Benchmark for C10H14N3O8P (P-1)

Volume
- lab: 10.29 Å³/atom (298 K, diffraction)
- calculated, r2SCAN+rVV10: 9.31 Å³/atom